First-principles data

[r2SCAN] YZrV2Si2 in P4mm: ρ = 5.31 g/cm³, cohesive energy of the solid = 5.42 eV/atom, electronic density of states at the Fermi level N(E_F) = 0.819 per eV per atom
[PBEsol] Si: silicon with 1 C, 1 O and 1 H added, in charge state −1, structure eaf86b: net change in energy since the start = -2.34 eV
[r2SCAN+rVV10] Cu3I2Cl in P21/c: formation energy = -0.28 eV/atom
[r2SCAN] Fe2ErSi2 in I4/mmm, #139: formation energy = -0.58 eV/atom
[r2SCAN+rVV10] Pd3Cs2P2 in P-3m1, #164: formation energy = -0.15 eV/atom
[HSE06] SrNa2GeO4 in P-421c, #114: calculated energy band gap = 5.17 eV
[QSGW with the vertex] SrGeO3 in Pm-3m: E_g (QSGW with vertex corrections) = 3.40 eV, smallest direct gap in vertex-corrected quasiparticle self-consistent GW = 4.11 eV [experiment: band gap = 2.7 eV (cubic perovskite), smallest direct gap = 3.5 eV (cubic perovskite)]
[r2SCAN+rVV10] SnK2Te2 in Pnma, #62: ρ = 3.53 g/cm³, energy relative to the most stable decomposition products = 86 meV per atom, cohesive energy of the solid = 2.90 eV/atom
[learned potential, on a structure that it relaxed and DFT didn't] HoTcSi in Pnma, (101) surface: MLIP adsorption energy of N (MLIP-relaxed structure, no DFT relaxation) = -1.51 eV
[HSE06] Tl2Si2O5 in P321: calculated energy band gap = 3.91 eV
[PBE] In5Y3 in Cmcm, #63: calculated energy band gap = 0.00 eV
[r2SCAN] (0001)-oriented BiHg4Pd3Cs2 surface in R-3m, #166: work function φ = 1.16 eV
[HSE06] LuCs3As2 in Pccm, #49: calculated smallest valence-to-conduction band separation at the same k-point = 1.23 eV
[PBE] Pd2CuSb in Fm-3m: ρ = 10.19 g/cm³, energy relative to the most stable decomposition products = 36 meV per atom, cohesive energy of the solid = 3.70 eV/atom, electronic density of states at the Fermi level N(E_F) = 0.40 per eV per atom
[BEEF-vdW] ScZrCH in P3m1, #156: V/N = 13.3 Å³ per atom
[r2SCAN+rVV10] CuAlS2 in R3m, (11-20) surface: E_vac − E_VBM (semilocal DFT) = 4.60 eV, electron affinity (semilocal DFT) = 4.27 eV
[vdW-DF3-opt2] La2SbCl2 in P-3m1, #164: magnetization M = 0.00 μB per atom
[HSE06] AlGaS3 in R-3m, #166: calculated smallest valence-to-conduction band separation at the same k-point = 2.90 eV
[an estimate of Eu²⁺'s light (r2SCAN+U ΔSCF and a learned potential's force constants)] hexagonal BaBr2 in P-62m: estimated Eu²⁺ Stokes shift = 0.25 eV, estimated Eu(II) PL linewidth at room temperature = 192 meV
[PET-MAD] (101)-oriented OsHoSi surface in Pnma, #62: transition-state energy for N2 dissociation (MLIP energies and geometries) = -0.17 eV, machine learning force field (MLFF) energy of nondissociative N2 adsorption at MLFF-relaxed geometries = -1.44 eV, MLIP energy of adjacent coadsorbed N2 fragments (MLIP-relaxed structures) = -1.93 eV
[HSE06] Al2MgGe2Se6 in I-42m, #121: calculated energy band gap = 2.62 eV
[r2SCAN] Rb2BaCdF6 in P21: magnetization M = 0.00 μB per atom
[r2SCAN+rVV10] (100)-oriented PaKO3 surface in Pm-3m, #221, another termination (remark: may be polar): E_surf = 1.57 J m⁻²
[the learned potential PET-MAD (on structures that it relaxed and DFT didn't)] perovskite rubidium calcium hydride, ion: H, by: vacancy: hydrogen vacancy migration energy E_m (machine-learning interatomic potential) = 0.38 eV, MLIP migration energy for three-dimensional vacancy-mediated H diffusion = 0.38 eV
[r2SCAN] CaBaLi2H6 in I-42m, #121: magnetization M = 0.00 μB per atom
[r2SCAN] Fe3Mg4Ca4H22 in P-43m, #215: magnetization M = 0.00 μB per atom
[r2SCAN] Ge in the Si(001) surface at a strain of −3% and Sb chemical potential Δμ = −0.07 eV: surface energy per unit area = 0.410 J m⁻², potential at the clearing threshold = -0.987 eV, distance to the nearest phase boundary = 0.92 eV, energy of segregation = -0.0563 eV
[the learned potential PET-MAD (on structures that it relaxed and DFT didn't)] orthorhombic LaGaO3 in Pnma, ion: Cu, by: interstitial: activation energy for interstitial copper hopping from a machine-learning force field = 0.68 eV, E_m (Cu_i, 3D, MLIP) = 0.84 eV
[HSE06] CuThPO in P4/nmm, #129: calculated energy band gap = 0.00 eV
[PBEsol] U3Tl10K2O15 in Cm, #8: ρ = 8.85 g/cm³
[optB86b-vdW] Sc2CBr2 in R-3m, #166: formation energy = -1.39 eV/atom
[B3LYP-D3(BJ)] (HF)2(HCl)(HBr)(H2S): max. bond length increase Δd(H–F) = 4.28 pm